First-principles data

With WC, we obtain for Tl2CaBr4 (C2/m) a directional harmonic mean hole mass ⟨1/mh*⟩⁻¹ of 1.031 mₑ. Calculations on HfZr2GeO8 (I-4) with HSE (remark: doubtful: it includes the strain energy of another functional's geometry) yield a mixing energy relative to ZrGeO4 and ZrHfO4 in the I41/a structure of -10.30 meV/atom. Calculations on Lu4N2O3 (C2/m) with PET-OMat-S+D3(BJ) (machine-learned potential) (remark: without LO-TO splitting) yield a maximum zone-center phonon frequency (no LO-TO splitting) of 725 cm-1. Calculations on Sc2AgAsSe2 (I-4m2) (+1% uniaxial strain along [100]) with revTPSS yield an E_strain of 0.186 meV/atom and a uniaxial stress (tension positive) of 0.182 GPa. Calculations on ZnMg5O6 (R32) (+0.5% biaxial strain in the (0001) plane) with GGA-PBEsol (remark: without LO-TO splitting) yield a maximum zone-center phonon frequency (no LO-TO splitting) of 545 cm-1. Calculations on AlB3SbAs3 (Cm) with GGA-PBEsol (remark: doubtful: the gap is so narrow that the bands may be inverted) yield a directional harmonic mean hole mass ⟨1/mh*⟩⁻¹ of 0.220 mₑ. Calculations on wurtzite magnesium oxide with GGA-PBEsol (remark: without LO-TO splitting) yield a maximum zone-center phonon frequency (no LO-TO splitting) of 521 cm-1. In experiments on MgO (rocksalt, Fm-3m), the highest zone-centre phonon is 396 cm⁻¹ (single crystal, 300 K, infrared spectroscopic ellipsometry). With HSE, we obtain for Cd2Hg2BeS5 (Imm2) a lowest optical phonon frequency at Γ (imaginary shown as negative) of 21.82 cm-1. With rVV10, we obtain for orthorhombic Sb2Se3 (Pnma) (-3% biaxial strain in the (010) plane) a lowest optical phonon frequency at Γ (imaginary shown as negative) of 15.46 cm-1. With r²SCAN+SOC, we obtain for ScYNa2SeS3 (Pm) a ΔEf of -2.05 eV per atom. With r²SCAN, we obtain for Zn4Cd2MgO7 (Cm) (-1% biaxial strain in the (001) plane) a lowest optical phonon frequency at Γ (imaginary shown as negative) of 46.14 cm-1. With HSE, we obtain for CuAgCaSi2 (I-4m2) (at 3 GPa) a D(E) averaged from about 0.2 eV below to about 0.2 eV above EF of 0.243 states/eV per atom.